DFT results

half-Heusler titanium cobalt antimonide | WC | computed minimum direct band gap 1.803 eV
GaBAsSb in R3m, +1.6% biaxial strain in the (0001) plane | DFT (LDA) | computed minimum direct band gap 0.710 eV
zinc-blende CdTe in F-43m, +2.25% biaxial strain in the (111) plane, other dimensions held | Stillinger-Weber (force field) | total energy per atom referenced to zero strain 7.138 meV/atom | mean in-plane stress (negative in compression) 1.420 GPa
AlBNAs in #160, at p = 2 GPa | mBJ | computed minimum direct band gap 1.513 eV
alpha-lithium oxide | PBE+D3(BJ) | lowest ω_opt(Γ) (< 0 if imaginary) 457.0 cm^-1
3C-silicon carbide, -1% axial strain in the [001] direction | DFT-PBEsol | electron effective mass 0.29 m_e; vs measured: unstrained SiC (zincblende, F-43m): electron mass 0.31 m_e
2H-tin disulfide in #164, (0001)-plane biaxial strain: +0.8% | GW (G0W0 from PBE) | computed energy gap 1.85 eV; vs measured: unstrained SnS2 (2H polytype, hexagonal layered, P-3m1): band gap 2.25 eV (single crystal, 300 K, FTIR optical absorption)
cubic indium phosphide in #216, at p = 6 GPa | PET-OMAD-S (machine-learned potential) | speed of sound (longitudinal, polycrystalline) 5.033 km/s | polycrystalline shear wave velocity 2.377 km/s | Debye temperature from elastic constants 277.9 K; vs measured: InP (F-43m) at ambient pressure: longitudinal speed of sound 5.13 km/s, Debye temperature 321 K; InP (zincblende, F-43m) at ambient pressure: transverse speed of sound 3.103 km/s (300 K, one of two shear modes)
CaMg2N2 (calcium magnesium nitride) in #164 | DFT-r2SCAN | mean atomic volume 13.1 Å³/atom
zinc blende gallium phosphide, -3% (111) biaxial strain, out-of-plane dimension fixed | PBE+D4 | one-third of the trace of the high-frequency dielectric tensor 10.02 | directionally averaged long-wavelength refractive index 3.166 | birefringence n∥ − n⊥ relative to the optic axis 0.066; vs measured: unstrained GaP (F-43m): refractive index 2.964 (at 10000 nm); unstrained GaP (zincblende, F-43m): electronic permittivity 9.11 (300 K, derived from refractive index data)
AlB2-type titanium diboride, -4.5% (0001) biaxial strain, out-of-plane dimension fixed | DFT-PBEsol | ρ(300 K) 4.0 μΩ cm; vs measured: unstrained TiB2 (P6/mmm): resistivity 6.7 μΩ cm (single crystal, 298 K, 16.5 and 90 deg to growth axis)
cubic potassium tantalate | DFT-PBE | mean atomic volume 13.0 Å³/atom; vs measured: volume 12.69 Å³/atom (298 K, diffraction)
InGaO3 II | DFT-PBEsol (remark: without LO-TO splitting) | highest Γ-point phonon frequency 648 cm^-1
rock salt sodium fluoride in #225, at p = 4.5 GPa | DFT-PBEsol | electron effective mass 0.55 m_e
Ruddlesden-Popper strontium orthotitanate | GW (G0W0 from PBEsol) | computed energy gap 3.92 eV; vs measured: band gap 3.52 eV (powder, 295 K, diffuse reflectance)
zinc-blende AlAs in F-43m, at 2 GPa | DFT-PBEsol | bulk modulus K 81 GPa; vs measured: AlAs (zincblende, F-43m) at ambient pressure: bulk modulus 74 GPa
rock salt lanthanum monotelluride | DFT-r2SCAN | bulk modulus K 58 GPa; vs measured: bulk modulus 60.6 GPa
ZnLa in #221, lattice parameters set to MgLa values | DFT-PBEsol | ρ(300 K) 64.7 μΩ cm
rock salt strontium selenide, [001], [110] shear strain component = +4.5% | DFT-PBEsol | computed minimum direct band gap 2.525 eV; vs measured: unstrained SrSe (NaCl structure, Fm-3m): smallest direct gap 4.47 eV (2 K, at X)
ZrCO4 in #141 | DFT-PBEsol | D_calc 4.956 g cm⁻³ | average nearest-neighbour interatomic distance 1.525 Å | unit-cell parameter a 6.410 Å | unit-cell edge length c 5.455 Å | C-site bond length averaged over the 4 nearest neighbours 1.400 Å
cubic mercuric fluoride, at p = 6 GPa | GW (G0W0 from PBE) | computed energy gap 2.61 eV
AlMoC2 in #187 | DFT-PBEsol | computed energy gap 0.00 eV
ZnTe (zinc telluride) in #216 | DFT-PBEsol | G_VRH 24.28 GPa | E_Hill 62.83 GPa | elastic stiffness c11 72.05 GPa | elastic stiffness c12 40.18 GPa | elastic stiffness c44 32.20 GPa | νH 0.294; vs measured: shear modulus 23.5 GPa, Young's modulus 61.3 GPa (bulk sample, nanoindentation), C11 71.3 GPa (cubic), C12 40.7 GPa (cubic), C44 31.2 GPa (cubic), Poisson's ratio 0.3
CsCl-type RuSi in Pm-3m | PET-OMAD-S (machine-learned potential) | E_form -0.72 eV/atom; vs measured: RuSi (phase not stated): formation enthalpy -67 kJ/mol (298 K)